DFT results

crystal; symmetry; case; functional; remark; volume [Å3/atom]; experiment
Cd2 S3 Se1 Zn2; #35; uniaxially strained by +3.6% along [010]; WC; -; 22.8; -
Hf2 Ta1 Zr1; #225; -; optB88-vdW; -; 20.9; -
Mg3 O5 Zn2; #139; under 3 GPa; r2SCAN meta-GGA; -; 9.3; -
Ag4 Al3 In1 Sc4; #44; -; HISS; -; 19.5; -
In2 Sn1 Sr1 Zn1; #107; -; SevenNet-0 (machine-learned potential); -; 27.5; -
n = 3 Ruddlesden–Popper Sr4Ti3O10; -; ε_biax = -0.5% in the (001) plane; TM; -; 12.7; -
MgTlInZnF6; F-43m; -; PET-MAD-S 1.6 (machine-learned potential); -; 13.7; -
Al2 In1 N1 P2; #44; under 2 GPa; PET-OMat-S (machine-learned potential); -; 18.3; -
O4 Si1 Ti1; #13; -; r2SCAN meta-GGA; -; 8.9; -
Au1 Ba4 Cu3; #187; -; r2SCAN meta-GGA; -; 37.2; -
18R-ZnS; #160; -; GGA-PBEsol; -; 19.2; ZnS (16-layer polytype, P63mc): volume 19.78 Å³/atom (diffraction)
Ge1 Ni10 Sn1; #12; -; HSE06 hybrid DFT; doubtful: it relaxed to a cell whose proportions differ from the given one's by over 8%; 11.9; -
Hf2 In3 Mg6 Zr1; #12; under 4 GPa; r2SCAN meta-GGA; -; 20.1; -
Ba1 Ge3 Si1; #107; -; MS0; -; 23.5; -
Br6 Ge1 K2 Pb1; #146; under 3 GPa; HSE06 hybrid DFT; -; 31.8; -
Tl2VF6; Fm-3m; -0.8% uniaxial strain along [111]; r2SCAN meta-GGA; -; 17.1; -
Ru1 Zn2 Zr1; #123; -; r2SCAN+SOC; -; 15.7; -
Ag1 Cu1 Hg1 S4 Sn1; #82; ε_biax = +1.5% in the (001) plane; PET-MAD-S 1.6 (machine-learned potential); -; 23.1; -
Ga5AlN5As; P3m1; -; GGA-PBEsol; -; 12.8; -
Cu1 Rh1; #141; -; SevenNet-l3i5 (machine-learned potential); -; 13.1; -
Sr4SbTe2Cl; I4/mmm; -2.4% biaxial strain in the (100) plane; GGA-PBEsol; -; 33.4; -
C1 Mg1 N2; #166; uniaxially strained by +2% along [0001]; r2SCAN meta-GGA; -; 10.9; -
Al3 In1 P3 Sb1; #160; -; GGA-PBEsol; -; 23.7; -
Co1 Cu1 W1; #44; -; r2SCAN meta-GGA; -; 12.4; -